Computed values

Mg₃SSeTe [No. 156], Al_Mg center (next to 1 S and 3 Se), 1 out of 12; DFT-PBE (remark: doubtful); net spin moment of the cell 0.002 μB; largest spin moment on one atom 0.000 μB
LaGa2, (11-20) film, about 8 Å thick, with Si for the outermost Ga; PBEsol+D3(BJ); theoretical band gap 0.0 eV
Pb₂CdS₂Se [No. 164], (101̄0) surface plane, film thickness 14.2 Å; PW91; theoretical band gap 0.8 eV
CuAl7 [C2/m], neutral Cu-on-Al antisite (site 3 of 4), 32-atom cell; DFT-PBEsol; mean outward shift of the defect site's first shell of neighbours -0.047 Å; largest shift of a host atom 0.085 Å
ZrSn3S8 [P2/m]; r2SCAN+D3(BJ); hole mass (harmonic mean over directions) 0.642 m_e
WTiO4 [Cmmm], (010) surface, 13.7 Å film; DFT-PBEsol; mean distance to the nearest neighbour 1.945 Å; distance between the film's outermost nuclei 13.19 Å; shortest distance between two atoms 1.838 Å
MgCdS₂ [No. 166], (112̄0) surface plane, film thickness 11.4 Å; HSE06@PBE; theoretical smallest direct gap 1.818 eV
W₄Sn₃MoS₁₆ [No. 187]; PBE+D3(BJ); density of states within about 0.4 eV of the Fermi level 0.169 states/eV per atom; energy of mixing from WMoS4 and WSnS4 in the P-6m2 structure 65.39 meV/atom
ZnIn3Al6 [P1]; MACE-MPA-0 (machine-learned potential); shear modulus (Hill average) 8.76 GPa; Young's modulus (Hill average) 24.75 GPa; highest zone-centre vibration of the computed cell 288.1 cm⁻¹; Poisson's ratio (Hill average) 0.413; longitudinal speed of sound in a polycrystal 3.562 km/s; transverse speed of sound in a polycrystal 1.371 km/s
Al₂GaB₃N₃P₃ [No. 157]; DFT-PBE (remark: doubtful); mean electronic relative permittivity 7.555
Hf4Se3Te5 [P3m1], I substituting for Te (site 1 of 5), 1 in 15; MACE-MPA-0 (machine-learned potential) (remark: doubtful: it includes the strain energy of another functional's geometry); substitution energy -0.3 eV
GaAl₅N₄As₂ [No. 156]; DFT-PBE; lattice constant a 3.399 Å; lattice constant c 17.23 Å
PtCu [No. 12], (1 0 0) surface plane, film thickness 10.6 Å; PET-MAD-S 1.6 (machine-learned potential); surface energy 2.0 J/m²
TaVO₅ [No. 11]; DFT-r2SCAN; shortest distance between two atoms 1.582 Å
α-plumbous fluoride [No. 62], (0 1 0) surface plane, film thickness 7.7 Å; DFT-PBE; ionization energy 6.8 eV
cubic disilver oxide [No. 224]; DFT-r2SCAN; volume 18 Å³ per atom; vs expt.: volume 17.50 Å³/atom (diffraction)
RhAl3 [Pm-3m], (111) surface, 11.1 Å film; SevenNet-l3i5 (machine-learned potential); surface energy 0.6 J/m²
SnGe₃ [No. 115], neutral V_Sn center, Sn-rich limit, 32-atom supercell; DFT-PBE; formation energy 2.1 eV
InGaAs₂ [No. 156], (112̄0) surface plane, film thickness 4.1 Å; r2SCAN0; theoretical band gap 3.3 eV; vs expt.: Ga0.5In0.5As (alloy, F-43m): band gap 0.72 eV (polycrystal, 300 K, direct, n = 5e16 to 2.5e18 cm-3, photoconductivity)
EuGaAl₂As [No. 156], Fe_Al center (7-fold site), 1 out of 12; DFT-PBEsol; net spin moment of the cell 43.55 μB; largest spin moment on one atom 6.681 μB
ThS₃ [No. 11]; rVV10; formation energy -1.7 eV per atom
bismuth oxyselenide [No. 139], Ge_Bi center, 1 out of 10; DFT-PBE (remark: doubtful: the moment doesn't fit the electron count, so bands are partly filled on this k-mesh); net spin moment of the cell 0.880 μB; largest spin moment on one atom 0.198 μB
AgAlSSe [No. 9], (0 1 0) surface plane, film thickness 12.5 Å; PBE+D3(BJ); ionization energy 5.8 eV
GeC5 [P3m1], (11-20) surface, 4.1 Å film; DFT-PBEsol; surface energy 1.4 J/m²